Computed values

compound & space group & system & functional & remark & result & experiment \\
\hline
Ga4Se3S & P3m1 & +1% biaxial strain in the (0001) plane & PBE+D3(BJ) & - & perpendicular strain ε$_{⊥}$ along the (0001) normal -0.651 % & - \\
RbHSO$_{4}$ & P2$_{1}$/c & - & DFT-PBEsol & - & ΔH$_{f}$ -1.67 eV atom⁻¹ & formation enthalpy -1145 kJ/mol (298 K) \\
Sc$_{2}$B$_{3}$As$_{5}$ & Fmm2 & at 0.5 GPa & rev-vdW-DF2 & - & volumetric mass density 5.214 g/cm3; mean NN distance 2.121 Å; mean bond length between the Sc site and its 8 nearest neighbours 2.843 Å & - \\
Si2CO6 & C222 & - & DFT-PBEsol & - & ΔH$_{f}$ -2.18 eV atom⁻¹ & - \\
Zr$_{3}$GeO$_{8}$ & I-42m & -2% uniaxial strain along [110] & DFT-PBE & - & unit-cell parameter a 5.017 Å; c 10.62 Å; volumetric mass density 5.899 g/cm3; mean NN distance 1.952 Å; shortest bond length from O to its first coordination sphere 1.786 Å; longest O bond length in the first coordination shell 2.204 Å & unstrained Zr3GeO8 (I-42m): a = 5.005, c = 10.452 Å (diffraction) \\
B2 YRh & Pm-3m & at 2 GPa & DFT-r2SCAN & doubtful & mean density of states in a window of roughly ±0.2 eV centred on E$_{F}$ 0.488 states/eV per atom; mean magnitude of the group velocity on the Fermi surface 5.288 10⁵ m/s & - \\
CoCu$_{3}$AgCd$_{3}$ & P4mm & - & DFT-PBE & not the ground state & volumetric mass density 9.050 g/cm3; mean NN distance 2.682 Å; unit-cell parameter a 4.181 Å; c 7.292 Å; mean bond length between the Cu site and its 12 nearest neighbours 2.764 Å & - \\
ZrSnO$_{4}$ & Cmmm & -3% biaxial strain in the (010) plane & rigid-ion Morse (force field) & - & volume per atom 11.8 Å³ per atom & - \\
Pb$_{3}$F$_{5}$I & Cmc2$_{1}$ & at 3 GPa & DFT-HSE06 & - & calculated energy gap 4.15 eV & - \\
CuBiO$_{2}$ & R-3m & - & DFT-PBEsol & doubtful & mean density of states in a window of roughly ±0.2 eV centred on E$_{F}$ 0.143 states/eV per atom & - \\
ordered WS$_{0.5}$Se$_{1.5}$ & - & nanosheet & DFT-PBEsol & - & hole effective mass (harmonic mean over directions) 0.442 m_e & - \\
MgO & Fm-3m & +3% biaxial strain in the (111) plane & GW (G0W0 from PBE) & - & calculated energy gap 6.41 eV & unstrained MgO (Fm-3m): band gap 7.7 eV (approximate) \\
SrHg2 & P6/mmm & - & DFT-r2SCAN & - & incompressibility 37 GPa & - \\
Mn$_{2}$OS & P2$_{1}$/m & -2.4% biaxial strain in the (100) plane & DFT-PBEsol & - & max. atomic spin moment m$_{s}$ 3.893 μB; average in-plane stress (tensile positive) -4.546 GPa & - \\
W3MoS8 & P-6m2 & -1.5% biaxial strain in the (0001) plane & PBE+D3(BJ) & without LO-TO splitting & highest phonon wavenumber at q = 0 (without LO–TO splitting) 473 cm^-1 & - \\
AuSbS$_{2}$ & P4mm & +1.2% uniaxial strain along [110] & r2SCAN+D3(BJ) & - & mean density of states in a window of roughly ±0.2 eV centred on E$_{F}$ 0.220 states/eV per atom; mean magnitude of the group velocity on the Fermi surface 10.90 10⁵ m/s & - \\
Sr$_{3}$ZrTiRuO$_{9}$ & P3m1 & -2.4% uniaxial strain along [0001] & DFT-HSE06 & doubtful: the cells may be in different spin or electronic states, so their differences needn't come from the stated change & max. atomic spin moment m$_{s}$ 1.152 μB & - \\
Li2SrGeS4 & I-42m & +0.8% biaxial strain in the (001) plane & DFT (LDA) & - & perpendicular strain ε$_{⊥}$ along the (001) normal -0.777 % & - \\
SiO$_{2}$ & C2/c & - & PW91 & - & calculated energy gap 5.76 eV & SiO2 (quartz, P3121): band gap 9.0 eV (approximate) \\
NaSb & P4/mmm & on the lattice of NaPb & DFT-PBE & - & incompressibility 20 GPa & - \\
Mn24Co4Al & I-43m & - & DFT-PBE & - & unit-cell parameter a 8.606 Å & - \\
Co3Ir2Si10 & C2/m & - & MACE-MPA-0 (machine-learned potential) & - & incompressibility 178 GPa & - \\
BiPb$_{2}$NbO$_{6}$ & Amm2 & - & DFT-PBEsol & - & volume per atom 16.8 Å³ per atom & - \\
ZrTa$_{2}$C$_{3}$ & C2/m & - & PET-MAD-S 1.6 (machine-learned potential) & - & ΔH$_{f}$ -0.86 eV atom⁻¹ & - \\
InScO$_{3}$ & R3m & - & DFT-PBE & doubtful & hole effective mass (harmonic mean over directions) 0.693 m_e & - \\
wurtzite AlN & P6$_{3}$mc & -0.8% biaxial strain in the (10-10) plane & DFT-PBEsol & - & lowest Γ-point phonon frequency excluding acoustic modes (imaginary reported as negative) 235.1 cm^-1; average ε$_{∞}$ 4.543 & unstrained AlN (P63mc): electronic permittivity 4.6 \\
ZnGeN$_{2}$ & R3m & +1% uniaxial strain along [0001] & DFT-PBEsol & - & lowest Γ-point phonon frequency excluding acoustic modes (imaginary reported as negative) 120.3 cm^-1 & - \\
zincite (ZnO) & - & +1.6% uniaxial strain along [1-100], other dimensions held & r2SCAN+D3(BJ)-ATM & without LO-TO splitting & highest phonon wavenumber at q = 0 (without LO–TO splitting) 538 cm^-1 & unstrained ZnO (P63mc): highest zone-centre phonon 551.7 cm⁻¹ (single crystal, 10 K, inelastic neutron scattering) \\
hexagonal close-packed Al & - & +3% shear strain between [1-100] and [11-20] & DFT (LDA) & - & strain energy E$_{s}$ 0.939 meV/atom; tangential stress 0.965 GPa & - \\
Lu$_{2}$ZnS$_{4}$ & Fd-3m & - & PBEsol+D3(BJ) & - & average electron effective mass 0.19 m_e & - \\
NbMoN$_{2}$ & P-6m2 & - & DFT-r2SCAN & without LO-TO splitting & highest phonon wavenumber at q = 0 (without LO–TO splitting) 572 cm^-1 & - \\
HfTiNbN$_{3}$ & I4mm & -1.5% biaxial strain in the (110) plane & DFT-PBEsol & - & unit-cell parameter a 3.079 Å; c 12.97 Å; volumetric mass density 9.759 g/cm3; mean NN distance 2.101 Å; shortest bond length from Ti to its first coordination sphere 2.071 Å; longest Ti bond length in the first coordination shell 2.211 Å & - \\